compound & space group & case & method & remark & mean atomic volume [Å³ per atom] & lab value \\
\hline
BaMg$_2$P$_2$O$_8$ & P$\bar{3}$ & (0001) in-plane biaxial strain of -3% & SevenNet-0 (machine-learned potential) & - & 15.3 & - \\
Pd$_5$Cu & P4/mmm & - & r2SCAN & - & 14.4 & - \\
FePd$_7$ & I4/mmm & - & HSE06 & - & 14.7 & - \\
Mn$_3$P & I$\bar{4}$ & +0.8% strain applied along the [001] axis & r2SCAN & doubtful & 13.0 & unstrained Mn3P (I-4): volume = 12.13 Å³/atom (diffraction) \\
Ga7N6Sb & R3m & - & PBEsol & - & 13.4 & - \\
SrO$_2$ & Pnma & (001) in-plane biaxial strain of -0.8% & PBEsol & - & 17.0 & unstrained SrO2 (I4/mmm): volume = 13.76 Å³/atom (diffraction) \\
Bi3SbSeTe5 & Pm & - & HSE06+D3 & - & 33.0 & - \\
InSb$_4$S$_7$ & P$\bar{3}$m1 & - & optPBE-vdW & - & 25.2 & - \\
VW$_3$Se$_6$Te$_2$ & P$\bar{6}$m2 & - & r2SCAN+D3(BJ) & - & 21.6 & - \\
CaIr$_2$In$_9$ & P6/mmm & - & r2SCAN & - & 24.1 & - \\
La$_6$YSe$_8$ & Fm$\bar{3}$m & - & LDA & - & 28.2 & - \\
SnS$_2$ & R$\bar{3}$m & (10$\bar{1}$0) in-plane biaxial strain of +1.5% & rev-vdW-DF2 & - & 23.6 & - \\